Calculated properties

When the strontium vanadium oxide SrV2O5 (space group Pmmn, orthorhombic) is calculated with HSE06, the theoretical energy gap is 3.3 eV.

When the dysprosium cobalt silicide Dy3Co2Si3 (space group Cmcm, orthorhombic) is calculated with r²SCAN (remark: 4f levels left out), the theoretical energy gap is 0.0 eV.

We ran HSE06 on the yttrium molybdenum boride YMoB4 (space group Pbam, orthorhombic) and found that its theoretical energy gap is 0.5 eV. When it is measured, the band gap is 0.28 eV (resistivity vs temperature).

When cadmium diphosphide (CdP2) (space group I4_122, tetragonal) is calculated with r2SCAN+rVV10, the theoretical energy gap is 1.0 eV. In experiments on CdP2 (P43212), the band gap is 2.02 eV (single crystal, 293 K).

We ran r²SCAN on HfCrSi (space group Pnma) (no spin) and found that its theoretical energy gap is 0.0 eV.

When Ruddlesden-Popper Ba3Zr2S7 (space group I4/mmm, tetragonal) is calculated with r²SCAN, the theoretical energy gap is 0.8 eV. Experimentally, Ba3Zr2S7 (P42/mnm) has a band gap of 1.28 eV (single crystal, 295 K, photoluminescence peak).

We ran HSE06 on MgBe2Se3 (space group Cmc21) and found that its theoretical energy gap is 4.4 eV.

When the cadmium zinc oxide CdZn2O3 (space group Cmc2_1, orthorhombic) is calculated with HSE06, the theoretical energy gap is 1.9 eV.

We ran r²SCAN on the zirconium telluride Zr3Te4 (space group Cmmm, orthorhombic) and found that its theoretical energy gap is 0.0 eV.

When wurtsalt ZnZrN2 (space group P3m1, trigonal) is calculated with r²SCAN, the theoretical energy gap is 2.5 eV.

We ran G0W0 with spin-orbit coupling on the cesium telluride Cs2Te2 (space group Pbam, orthorhombic) and found that its theoretical energy gap is 2.5 eV.

When barium trisulfide (BaS3) (space group P-42_1m, tetragonal) is calculated with HSE06, the theoretical energy gap is 2.5 eV. When BaS3 (P-421m) is measured, the band gap is 2.51 eV (nanostructure, diffuse reflectance).

When zinc-blende InP (space group F-43m) is calculated with HSE06, the theoretical energy gap is 1.4 eV. In the lab, it shows a band gap of 1.34 eV (zinc blende, 300 K).

When lead(II) orthovanadate (Pb3V2O8) (space group R-3m, rhombohedral) is calculated with HSE06, the theoretical energy gap is 4.3 eV.

When the lithium manganese vanadium oxide Li2MnV3O8 (space group R3, rhombohedral) is calculated with HSE06, the theoretical energy gap is 2.8 eV.

When ordered SnTe0.75Se0.25 (space group P2/c, monoclinic) is calculated with HSE06 with spin-orbit coupling, the theoretical energy gap is 0.1 eV.

When Ag2TeS3 (space group Cc) is calculated with HSE06, the theoretical energy gap is 2.3 eV.

When rutile MgF2 (space group P42/mnm) is calculated with HSE06, the theoretical energy gap is 9.5 eV. Experiment gives it an optical gap of 11.8 eV (single crystal).

When CdSn2As2 (space group R-3m) is calculated with r2SCAN+rVV10, the theoretical energy gap is 0.0 eV.

When nickel orthogermanate (Ni2GeO4) (space group Fd-3m, cubic) is calculated with HSE06, the theoretical energy gap is 3.9 eV.

We ran HSE06 on the calcium bismuth oxide CaBi2O4 (space group C2/m, monoclinic) and found that its theoretical energy gap is 2.9 eV.

When arsenic(III) selenide (As2Se3) (space group C2/m, monoclinic) is calculated with HSE06, the theoretical energy gap is 1.1 eV. Measurements on As2Se3 (amorphous) find an optical gap of 1.76 eV (300 K, liquid quenched).

When the magnesium beryllium nitride Mg2BeN2 (space group I4/mmm, tetragonal) is calculated with r²SCAN, the theoretical energy gap is 1.5 eV.

When the magnesium indium telluride Mg2In2Te5 (space group P-3m1, trigonal) is calculated with r2SCAN+rVV10, the theoretical energy gap is 0.8 eV.

We ran r²SCAN on the titanium tantalum carbide TiTa3C4 (space group Pm-3m, cubic) and found that its theoretical energy gap is 0.0 eV.

When the Ni-Ga-Sn compound NiGaSn (space group Pnma, orthorhombic) is calculated with r²SCAN, the theoretical energy gap is 0.0 eV.

When AgCdAlTe3 (space group Cm) is calculated with HSE06, the theoretical energy gap is 1.3 eV.

We ran HSE06 on rock-salt zinc(II) oxide and found that its theoretical energy gap is 2.7 eV. When ZnO (wurtzite, P63mc) is measured, the band gap is 3.2 eV.

We ran HSE06 on beta-yttrium trifluoride and found that its theoretical energy gap is 10.3 eV.

We ran DD-r2SCANH with spin-orbit coupling on Ga2Ge2O7 (space group P2_1/c, monoclinic) and found that its theoretical energy gap is 6.1 eV.

When Cd2Ge2As3P (space group C2, monoclinic) is calculated with GW (G0W0@r2SCAN), the theoretical energy gap is 0.7 eV.

When Mg2SnF6 (space group P-31m) is calculated with HSE06, the theoretical energy gap is 5.5 eV.